Calculated properties

Q: What does PET-OMAD-S (machine-learned potential) give for a silicon substitutional on gallium (Si_Ga) (site 2 of 2) in AlGa2N3 in R3 (1 of 16 replaced)?
A: The substitution energy is -1.3 eV.

Q: What does DFT (LDA) give for AuS in P63mc?
A: The density of states within about 0.2 eV of the Fermi level is 0.689 states/eV per atom and the mean Fermi velocity is 4.714 10⁵ m/s.

Task: estimate the AM05 result for a zinc-blende SeZn(110) slab in F-43m (6.1 Å thin film) (remark: doubtful: it includes the strain energy of another functional's geometry).
Answer: surface energy 0.4 J/m2
Experimentally, it has a surface energy of 0.6 J/m² ((110) face, fracture energy, fracture experiments).

Q: What does DFT-PBE give for ordered GaAs0.75P0.25 in P-43m?
A: The calculated band gap is 0.5 eV.
Experimentally, GaAs0.75P0.25 (alloy, F-43m) has a band gap of 1.72 eV (film, photoluminescence).

Task: estimate the DFT-PBE result for CHf5N4 in I4/m.
Answer: lattice constant a 7.210 Å, lattice constant c 4.556 Å, density 13.47 g/cm³, mean distance to the nearest neighbour 2.263 Å and shortest distance between two atoms 2.256 Å

Q: What does DFT-PBEsol give for an ordered In0.25Ga0.75As(010) slab in Cm (6.1 Å thin film)?
A: The ionization energy is 5.3 eV.

Q: What does revPBE+D3(BJ) give for a wurtzite InN(10-10) slab (6.2 Å thin film) (remark: doubtful: it includes the strain energy of another functional's geometry)?
A: The surface energy is 1.5 J/m2.

Task: estimate the DFT-r2SCAN result for a GeSiTi(110) slab in F222 (6.4 Å thin film).
Answer: density of states within about 0.2 eV of the Fermi level 0.429 states/eV per atom